Calculated properties

Crystal	Symmetry	System	Functional	Theoretical band gap [eV]	lab value
BaPtWO6	P312	-	HSE06 hybrid DFT	3.33	-
L12 TiIr3	Pm-3m	under an applied pressure of 10 GPa	OFR2	0.00	-
Cr5S4	I4/m	on the lattice of V5S4	DFT-LDA	0.00	-
F6 K2 Sn1	P-31m	-	HSE06 hybrid DFT	7.91	-
Mn2AsPSe8	P-1	-	HSE06 hybrid DFT	0.00	-
Au1 Be1 Li1 Zr1	F-43m	-	WC	0.78	-
MoAlO4	Cmmm	-	HSE06 hybrid DFT	0.00	-
Mg2 Pt3 Si1	R-3m	lattice fixed to that of Mg2Ni3Si	SG4	0.00	-
Se5 Sn3 Te1	R3	lattice fixed to that of Pt3TeSe5	HSE06+D3(BJ)	0.00	-
Ba1 Cu1 La1 O4	I4mm	-	HLE17	0.00	-
Ir1 Na1 Se2	R3m	-	HSE06 hybrid DFT	1.64	-
shcherbinaite (V2O5)	-	-	DD-r²SCANH	3.84	band gap = 2.17 eV (n-type, bulk oxide)
Cd2 Cs1 P2 Rb1	P4mm	-	HSE06 hybrid DFT	1.23	-
ZrSnO4	P-421m	2 + 2 superlattice	DD-r²SCANH	5.46	-
LaAuAl6	P4/mmm	-	HSE06 hybrid DFT	0.00	-
Nb1 Pd1 Pt1 Rh1	I-4m2	lattice fixed to that of NbRhPtCu	HSE06 hybrid DFT	0.00	-
Co1 Sn1	Cmcm	-	DFT (PBEsol)	0.00	Co1 Sn1 (P6/mmm): band gap = 0 eV (metallic, no gap)
Sr1 Te1	P63/mmc	under an applied pressure of 3 GPa	r²SCAN+D3(BJ)	2.10	Sr1 Te1 (Fm-3m) at ambient pressure: smallest direct gap = 3.6 eV (optical spectroscopy)
Ge1 Si1 W1	C2/c	-	r²SCAN+SOC	0.00	-
CdZn3Te4	P-4m2	-1.6% biaxial strain in the (001) plane	CAM-B3LYP	4.54	-
In3AlP3As	Cm	on the lattice of In3AlP3Sb	BLYP	0.36	-
Cd5S3SeTe	R3m	-	MS-PBEl	0.22	-
CaIn2O4	Fd-3m	-2.4% biaxial strain in the (001) plane	HSE06 hybrid DFT	3.57	unstrained CaIn2O4 (orthorhombic, Pnma): band gap = 3.88 eV (powder, diffuse reflectance)
Ga4 Hg1 P4 Se1	R3m	under biaxial strain of +0.75% in the (0001) plane	HSE06 hybrid DFT	1.63	-